DFT results

According to WC, CdCo2P2 (I4/mmm) (+1.5% biaxial strain in the (100) plane, other dimensions held) has a density of states N(E) averaged over approximately E_F ± 0.2 eV of 0.665 states/eV per atom.
According to DFT (r2SCAN), orthorhombic Ba2PbF6 (Immm) (+1.6% biaxial strain in the (010) plane, other dimensions held) (remark: without LO-TO splitting) has a highest optical phonon frequency at Γ of 300 1/cm.
As measured, TiSe2 (P-3c1) has a band gap of 0.15 eV (film, 1 layer, 10 K, ARPES). At the hybrid DFT (HSE06) level, TiSe2 (Pbcn) shows a calculated direct band gap of 0.646 eV.
At the DFT-PBEsol level, YRh3Sn2 (P6mm) shows a wavenumber of the lowest-lying optical phonon at the Brillouin zone centre (negative if imaginary) of 67.51 1/cm, a phonon-induced electrical resistivity parallel to the basal plane at 300 K of 24.37 micro-ohm cm, a phonon contribution to the c-axis resistivity at 300 K of 4.539 micro-ohm cm, a λ_ep of 0.169 and an electronic MFP λ_e (T = 300 K) of 19.00 nm.
At the MN12-SX level, tetragonal Sc2InYN4 (P4mm) shows a calculated direct band gap of 1.542 eV.
At the HISS level, trigonal ZrMoSe3Te (P3m1) shows a calculated band gap of 0.00 eV.
In experiments on unstrained YSi2 (phase not stated), the band gap is 0 eV (metallic, no gap). At the SCAN+rVV10 level, AlB2-type yttrium disilicide (+3.6% uniaxial strain along [1-100], other dimensions held) shows a calculated band gap of 0.00 eV.
According to hybrid DFT (HSE06), rhombohedral Mo2Ru4AgAl (R-3m) (-3.6% uniaxial strain along [0001]) has a density of states N(E) averaged over approximately E_F ± 0.2 eV of 0.133 states/eV per atom, a strain-induced change in total energy of 22.79 meV per atom and an applied uniaxial stress (σ > 0 for tension) of -14.56 GPa.
According to DFT-PBEsol, Fr2MoOBr5 (I4mm) has a hole effective mass (harmonic mean over directions) of 2.255 m₀, a modulus of rigidity (Hill average) of 5.50 GPa, a Young's modulus E in the Hill approximation of 13.98 GPa, a stiffness matrix element C11 of 17.05 GPa, a stiffness matrix element C12 of 4.73 GPa and a stiffness matrix element C13 of 7.86 GPa.
At the DFT (r2SCAN) level, monoclinic In3AlGa3SbAs6 (Cm) shows a density of 5.274 g/cc, an average nearest-neighbor distance of 2.513 Å, a lattice parameter a of 18.30 Å, a b-axis lattice constant of 4.182 Å, a lattice constant c of 10.21 Å and a ∠(a, c) of the conventional cell of 111.9 degrees.
According to SCAN, half-Heusler TiPtGe has a cell volume per atom of 17.1 Å³/atom.
At the DFT (r2SCAN) level, triclinic Au2SbAsS4 (P1) (-3% biaxial strain in the (010) plane) shows a wavenumber of the lowest-lying optical phonon at the Brillouin zone centre (negative if imaginary) of 36.93 1/cm, a mean high-frequency relative permittivity of 8.442 and a direction-averaged n(0) of 2.905.